Calculated properties

According to r2SCAN+U, tetragonal CaCuSi<sub>4</sub>O<sub>10</sub> (P4/ncc) has an average volume per atom of 12.7 Å3/atom. As measured, it has a volume of 12.59 Å³/atom (298 K, diffraction).
According to HSE06, orthorhombic AcTaO<sub>4</sub> (Cmc2<sub>1</sub>) has an average volume per atom of 14.2 Å3/atom.
According to r²SCAN, cubic LiSc<sub>2</sub>Ir (Fm-3m) has an average volume per atom of 17.3 Å3/atom.
According to r²SCAN, NiZnGa (P63/mmc) has an average volume per atom of 12.7 Å3/atom.
According to r²SCAN, orthorhombic ScNiSi (Pnma) has an average volume per atom of 14.7 Å3/atom. In the lab, ScNiSi (Pnma) shows a volume of 14.81 Å³/atom (diffraction).
At the r²SCAN level, tetragonal Lu<sub>2</sub>BC<sub>2</sub> (I4/mmm) shows an average volume per atom of 13.4 Å3/atom.
At the r²SCAN level, monoclinic Hf<sub>2</sub>Ti<sub>2</sub>N<sub>3</sub> (C2/m) shows an average volume per atom of 12.0 Å3/atom.
According to r2SCAN+rVV10, Chevrel phase CaMo<sub>6</sub>Se<sub>8</sub> has an average volume per atom of 20.7 Å3/atom.